Task: estimate the SevenNet-l3i5 (machine-learned potential) result for hexagonal TiCsBr3 in P6_3/mmc.
Answer: ΔHf -1.50 eV atom⁻¹

Q: What does DFT-PBE give for tetragonal ordered In0.25Ga0.25Al0.5Sb in P-4m2?
A: The bulk modulus K is 45 GPa.

Q: What does LDA+U give for tetragonal FeIn2F4 in I4/mmm?
A: The density of electronic states g(E) within roughly 0.2 eV on either side of the Fermi level is 0.494 states/eV per atom, the DOS spin polarization near EF is -98.34 % and the maximum spin magnetic moment on a single atom is 3.428 μ_B.

Experimentally, unstrained SiC (3C, F-43m) has a band gap of 2.36 eV (approximate).
Task: estimate the GW (G0W0 from PBE) result for 3C-carborundum ((111) plane strained biaxially by -1%).
Answer: calculated band gap Eg 2.09 eV

Q: What does LAK give for Pt3Cu in Pmmm (at 7.5 GPa)?
A: The calculated band gap Eg is 0.00 eV.

Q: What does RPBE give for cubic In4AsN3 in P-43m?
A: The bulk modulus K is 82 GPa.

In experiments on LiBr (Fm-3m), the formation enthalpy is -350.2 kJ/mol, or -1.815 eV/atom (298 K, thermochemical tables).
Q: What does vdW-DF2 give for wurtzite LiBr in P63mc?
A: The ΔHf is -1.94 eV atom⁻¹.

Q: What does DFT-PBE give for rhombohedral NiMo6Se8 in R-3?
A: The mass density is 6.980 g cm⁻³, the mean NN distance is 2.498 Å, the unit cell dimension a is 9.763 Å, the cell parameter along the c axis is 10.95 Å and the average nearest-neighbor distance at the 2-coordinate Ni site is 2.299 Å.

Task: estimate the DFT-PBE result for an atomically thin sheet of InSbSeTe2 (strained +3% along both in-plane axes).
Answer: calculated Eg (direct) 0.961 eV

Q: What does DFT-PBE give for orthorhombic ordered YTa0.5Nb0.5O4 in C222 (at a pressure of 6 GPa)?
A: The calculated band gap Eg is 2.22 eV.

Task: estimate the rVV10 result for Zn2SSe in P3m1.
Answer: calculated band gap Eg 1.15 eV

Task: estimate the GLLB-SC result for orthorhombic Sn3HfO8 in Pmmm (strained +2.25% in shear between [100] and [001]).
Answer: hole effective mass (harmonic mean over directions) 1.920 m₀